First-principles data

HISS gives Ag₅Au₂ [No. 139] (+1% biaxial strain in the (100) plane) a calculated band gap Eg of 0.0 eV. DFT-LDA gives HfZrO₂Se₂ [No. 25] (remark: doubtful) an average high-frequency dielectric constant of 10.41 and a long-wavelength index of refraction (isotropic average) of 3.226. HSE06 hybrid DFT predicts that TiNbSn₂As₂ [No. 99] (+3% biaxial strain in the (001) plane) has an electronic density of states near the Fermi level (within about 0.2 eV) of 0.263 states/eV per atom, a strain energy of 28.86 meV per atom and an average in-plane stress (tensile positive) of 7.317 GPa. WC gives Zn₄Cu₃ [No. 139] an electronic density of states near the Fermi level (within about 0.2 eV) of 0.230 states/eV per atom. HSE06+D3(BJ) gives C6H14P4O4Te2 [P-1] (+2.4% biaxial strain in the (001) plane, other dimensions held) a calculated minimum direct energy gap of 1.322 eV and a hole conductivity effective mass (directional harmonic mean) of 2.480 m₀. mTASK predicts that C₁₂H₁₀AgN₁₂ [No. 2] has an electronic density of states near the Fermi level (within about 0.4 eV) of 0.080 states/eV per atom. r2SCAN meta-GGA predicts that Cd₂Mg₄S₅Se [No. 156] (+1.5% shear strain between [11-20] and [0001]) has a conduction-band effective mass of 0.27 m₀. DD-PBE0 predicts that Sc₂GeO₄ [No. 227] (at 8 GPa) has a calculated minimum direct energy gap of 3.530 eV. PET-OMAD-S (machine-learned potential) predicts that T′-La₄Ni₃O₈ (at 8 GPa) has a V/N of 13 Å³/atom. In the lab, La4Ni3O8 (I4/mmm) at ambient pressure shows a volume of 13.72 Å³/atom (diffraction). WC gives HgIn₂S₄ [No. 82] (remark: doubtful: it includes the strain energy of another functional's geometry) a heat of formation of -0.5 eV atom⁻¹. HSE06 hybrid DFT gives Sr₃Ga₂Cu₂O₅Se₂ [No. 139] (+0.5% uniaxial strain along [100]) a calculated minimum direct energy gap of 1.062 eV. PBE0 gives K₂PtI₃Br [No. 38] a calculated band gap Eg of 2.9 eV. HSE06+D3 gives 1T-PtS₂ [No. 164] (remark: doubtful) a hole conductivity effective mass (directional harmonic mean) of 1.196 m₀. r2SCAN meta-GGA gives LaSm₃N₄ [No. 221] (-3.6% uniaxial strain along [110], other dimensions held) a calculated band gap Eg of 0.0 eV. HSE06 hybrid DFT predicts that Sn3F8 [P21/c] has a calculated band gap Eg of 4.5 eV. rev-vdW-DF2 gives Mg₂Ge₅ZnO₈ [No. 99] (at 1 GPa) an energy at which optical absorption first reaches 10 per micrometre of 2.715 eV, a reflectivity R(λ = 589 nm) of 23.14 %, a real refractive index (589 nm) of 2.832, an extinction coefficient k at 589 nm of 0.230, a real refractive index (193 nm) of 1.920 and an extinction coefficient k at 193 nm of 1.466. OFR2 gives Hf3Sn [Pm-3n] a heat of formation of -0.2 eV atom⁻¹. r2SCAN meta-GGA gives ZrTi₂SnS₈ [No. 12] (+4.5% shear strain between [010] and [001]) a calculated band gap Eg of 0.0 eV. HISS+SOC predicts that HfO2 [Pca21] has a calculated band gap Eg of 6.9 eV. In experiments on HfO2 (monoclinic, P21/c), the band gap is 5.7 eV. r2SCAN meta-GGA gives Mo4Rh8Co3Ir [Cm] an electronic density of states near the Fermi level (within about 0.4 eV) of 0.657 states/eV per atom, a spin polarization near the Fermi level of 4.99 % and a highest spin magnetic moment among all atomic sites of 1.704 Bohr magnetons. PET-MAD-S 1.6 (machine-learned potential) gives Mg₂LaTaO₆ [No. 148] (at 10 GPa) a V/N of 12 Å³/atom. DFT (PBEsol) predicts that AlBiS [No. 36] has a V/N of 27 Å³/atom. PBEsol+SOC predicts that MnSiAl2 [I4/mmm] has a calculated band gap Eg of 0.0 eV. HSE06+D3 gives C₆H₆Al₂F₂O₄ [No. 2] a volumetric mass density of 1.849 g/cm^3, a mean NN distance of 1.203 Å, an a of 4.937 Å, a unit-cell edge length b of 5.158 Å, a lattice constant c of 8.572 Å and an average distance from the Al site to its 2 nearest neighbors of 1.775 Å. r2SCAN meta-GGA predicts that HgBe4S5 [I-4] has an energy at which optical absorption first reaches 10 per micrometre of 3.813 eV, a reflectivity R(λ = 589 nm) of 19.04 %, a real refractive index (589 nm) of 2.548, an extinction coefficient k at 589 nm of 0.000, a real refractive index (193 nm) of 3.634 and an extinction coefficient k at 193 nm of 1.354. r2SCAN meta-GGA predicts that YMn₂Sn₂ [No. 139] (remark: not the ground state) has a V/N of 23 Å³/atom. rVV10 predicts that NbMo₂S₃Se₃ [No. 8] has a heat of formation of -0.9 eV atom⁻¹. r2SCAN meta-GGA gives NaAgC2N2 [R-3m] a V/N of 17 Å³/atom. Experimentally, NaAgC2N2 (C2/c) has a volume of 17.61 Å³/atom (diffraction). DFT-LDA predicts that Ba2BiTaO6 [C2/m] (+3% biaxial strain in the (010) plane, other dimensions held) has a calculated band gap Eg of 2.5 eV. As measured, Ba2BiTaO6 (R-3) has a band gap of 3.2 eV (film, 40 nm, optical absorption). GW (G0W0 from PBEsol) predicts that InGa₃Al₂N₆ [No. 21] (-1% biaxial strain in the (001) plane) has a calculated minimum direct energy gap of 2.984 eV. DFT (PBEsol) gives Zr₃Ru₂Fe [No. 123] (at 12 GPa) an a of 3.144 Å, a lattice constant c of 9.402 Å, a volumetric mass density of 9.499 g/cm^3, a mean NN distance of 2.710 Å and an average distance from the Zr site to the atoms in its nearest-neighbour shell of 2.857 Å. r2SCAN meta-GGA predicts that Ta3Fe5 [R32] has a net spin moment of 1.1 μB per atom.